Simulation summary

At the GGA-PBEsol level, TaHfC2 [P-3m1, #164] shows a bulk elastic modulus of 266 GPa. According to GGA-PBEsol, Nb2TiC3 [P-3m1, #164] has a bulk elastic modulus of 301 GPa. At the MACE-MPA-0 (machine-learned potential) level, TiTaNbC3 [I4mm, #107] shows a bulk elastic modulus of 323 GPa. At the GGA-PBEsol level, TaSiC2 [P-6m2, #187] shows a bulk elastic modulus of 217 GPa. According to PET-OMAD-S (machine-learned potential), BeAlNi2 [Fm-3m, #225] has a bulk elastic modulus of 168 GPa. At the PBE+rVV10L level, rock-salt SnP shows a bulk elastic modulus of 79 GPa. At the GGA-PBEsol level, corundum-type Ga2O3 (at 3 GPa) shows a bulk elastic modulus of 232 GPa. Measurements on Ga2O3 (R-3c) at ambient pressure find a bulk modulus of 220 GPa (powder, synchrotron X-ray diffraction in a diamond-anvil cell). According to GGA-PBE, ordered Sn0.375Si0.625 [P-43m, #215] has a bulk elastic modulus of 63 GPa. According to GGA-PBEsol, Be [P63/mmc, #194] (at 6 GPa) has a bulk elastic modulus of 144 GPa. When Be (P63/mmc) at ambient pressure is measured, the bulk modulus is 120 GPa (298 K). At the GGA-PBEsol level, K [Im-3m] (at 2 GPa) shows a bulk elastic modulus of 10 GPa. When K (cubic, Im-3m) at ambient pressure is measured, the bulk modulus is 3.33 GPa (298 K). At the GGA-PBEsol level, Ge2C [I41/amd, #141] shows a bulk elastic modulus of 118 GPa. At the GGA-PBEsol level, fluorite-type SrF2 shows a bulk elastic modulus of 74 GPa. Experiment gives it a bulk modulus of 74 GPa. According to PET-OMAD-S (machine-learned potential), B2 YZn [Pm-3m, #221] has a bulk elastic modulus of 59 GPa. When it is measured, the bulk modulus is 64.2 GPa (single crystal, from single-crystal elastic constants). According to PET-MAD-S 1.6 (machine-learned potential), GaScN2 [R-3m] (on the lattice of GaAlN2) has a bulk elastic modulus of 438 GPa. According to GGA-PBE, B1 NaBr has a bulk elastic modulus of 19 GPa. As measured, it has a bulk modulus of 19.6 GPa (adiabatic). At the EAM (force field) level, TiPt2 [Cmmm, #65] shows a bulk elastic modulus of 200 GPa.